At the PBE level, a 2D sheet of Cr3PtSe8 shows a work function of 5.49 eV.

According to WC, the (1 0 0) facet of PdAu3 in #139 (film thickness 6.1 Å) has a work function of 5.22 eV.

According to LDA, the (0 1 0) facet of VTiSi2 in #65 (film thickness 8.4 Å) has a work function of 4.17 eV.

At the PBEsol level, the (1 0 0) facet of PtNiAl2 in #139 (film thickness 10.4 Å) shows a work function of 4.82 eV.

At the PBE level, the (0 1 0) facet of MnP-type nickel germanide (film thickness 3.5 Å) shows a work function of 4.84 eV.

According to PW91, the (0 1 0) facet of Ni2Cu3Al5 in #8 (film thickness 8.0 Å) has a work function of 4.57 eV.

At the PBE level, the (0 0 1) facet of cubic cobalt monogermanide (film thickness 6.8 Å) shows a work function of 4.34 eV.

At the PBE level, the (0 0 1) facet of tetragonal dimanganese arsenide in #129 (film thickness 19.0 Å) shows a work function of 3.57 eV.

According to PBEsol, the (1 1 0) facet of MgSc2Al in #225 (film thickness 9.7 Å) has a work function of 4.08 eV.

According to LDA, the (0001) facet of Cu2HfP2 in #164 (film thickness 6.1 Å) (remark: doubtful) has a work function of 4.50 eV.

According to PBE, the (0 1 0) facet of AgCuAl in #44 (film thickness 4.8 Å) has a work function of 3.94 eV.

According to optB88-vdW, the (1 0 0) facet of Ag3In in #12 (film thickness 5.0 Å) has a work function of 4.45 eV.

At the PBE level, the (100) surface of NbReSi4 in C2/m (4.0 Å film) shows a work function of 4.49 eV.

According to PBEsol, the (0 1 0) facet of CrTaN2 in #8 (film thickness 6.2 Å) (remark: not the ground state) has a work function of 3.67 eV.

According to PBE, the (10-10) facet of Pt2Al3 in #164 (film thickness 3.7 Å) has a work function of 4.57 eV.

Experiment gives the (110) surface of Nb (Im-3m) a work function of 4.96 eV (single crystal, (110) face, Kelvin probe force spectroscopy). According to PBEsol, the (1 1 0) facet of Nb (niobium) (film thickness 4.6 Å) has a work function of 4.53 eV.